DFT-LDA predicts that NaBrO3 [P213] has an E_form of -0.82 eV/atom. Measurements on NaBrO3 (P213) find a formation enthalpy of -334.09 kJ/mol (298 K).
r2SCAN meta-GGA gives CsB3O5 [P212121] an E_form of -2.58 eV/atom.
HSE06+D3 gives CuB2O4 [I-42d] an E_form of -2.06 eV/atom.
DFT (PBE) gives BaMgF4 [Cmc21] an E_form of -3.70 eV/atom.
RPBE gives Ba6SbB3S12 [P21/c] (remark: it relaxed far from the starting structure) an E_form of -1.37 eV/atom.
optB88-vdW gives 2H-MoSe2 an E_form of -0.67 eV/atom. When it is measured, the formation enthalpy is -234.4 kJ/mol (298 K, fluorine combustion calorimetry).
HSE06+D3 predicts that Rb4Ge(P2S6)2 [C2/c] has an E_form of -0.80 eV/atom.
r2SCAN meta-GGA gives rock salt YbTe an E_form of -1.82 eV/atom.
RPBE gives Zn4Si2O7(OH)2·H2O [Imm2] an E_form of -1.61 eV/atom. In experiments on it, the formation enthalpy is -3865 kJ/mol for Zn4Si2H4O10, or -2.003 eV/atom (298.15 K, melt solution calorimetry).
r2SCAN0 gives orthorhombic PdSe2 an E_form of -0.45 eV/atom.
HSEsol gives corundum-type V2O3 an E_form of -2.81 eV/atom. As measured, it has a formation enthalpy of -1219 kJ/mol (298 K).
optB86b-vdW gives La2O2(SO4) [C2/c] an E_form of -2.88 eV/atom.